Computed values

rhombohedral GeSi2C2 (R3m, rhombohedral), under 4.5 GPa by rev-vdW-DF2 => cell volume per atom 12.3 Å³/atom
hexagonal WMoS4 (P-6m2, hexagonal), uniaxial strain ε = +2% along [1-100] by PBE+D3(BJ) => cell volume per atom 17.6 Å³/atom
tetragonal Cu2Cr2PAs (P4mm, tetragonal) by DFT-LDA => electronic DOS in a window of about ±0.2 eV centered on the Fermi energy 0.474 states/eV per atom, spin polarization near the Fermi level 2.47 %, maximum local spin moment 2.827 μB
trigonal Al3SbAs2 (P3m1, trigonal) by DFT (PBE) => a 4.171 angstrom, cell length c 10.23 angstrom, mass density 3.797 g/cc, mean nearest-neighbour distance 2.515 angstrom, min. Al–1NN distance 2.484 angstrom, longest center-to-vertex distance in the Al coordination polyhedron 2.684 angstrom
orthorhombic TaNb3N4 (Pmm2, orthorhombic), uniaxial strain ε = -3% along [010] by CHGNet 0.3.0+D3(BJ) (machine-learned potential) => energy relative to the unstrained structure 12.84 meV/atom, σ_uniaxial (tensile > 0) -11.20 GPa
La5Cr3P (P63/mcm) by DFT (PBE) => ΔH_f 0.10 eV atom⁻¹
cubic InTe (Fm-3m, cubic) by DFT (PBEsol) => electronic DOS in a window of about ±0.2 eV centered on the Fermi energy 0.451 states/eV per atom, mean carrier speed at the Fermi energy 10.31 10⁵ m/s
monoclinic Ga2Al3BN6 (Cm, monoclinic) by SevenNet-0 (machine-learned potential) => lowest zone-center optical phonon frequency (negative if imaginary) -254.1 cm-1
trigonal NiAs2O6 (P-31m, trigonal), biaxial ε_∥ = +2%, (0001) plane by DFT (PBE) => maximum local spin moment 1.651 μB, energy relative to the unstrained structure 10.37 meV/atom, mean biaxial stress (tension positive) 8.279 GPa [measured: unstrained NiAs2O6 (P-31m): ordered moment 2.11 μB (for Ni, neutron powder diffraction)]
β-quartz GeO2 (P6222) by DFT (PBE) => m_e* 0.38 m0
monoclinic Rb2MoO4 (C2/m, monoclinic), uniaxial strain ε = +1.5% along [100] by DFT (PBEsol) => longest center-to-vertex distance in the Rb coordination polyhedron 3.262 angstrom, average strain perpendicular to the loading direction -0.453 %
NbMoCN (P3m1) by DFT (PBEsol) => electronic DOS in a window of about ±0.2 eV centered on the Fermi energy 0.190 states/eV per atom, mean carrier speed at the Fermi energy 3.589 10⁵ m/s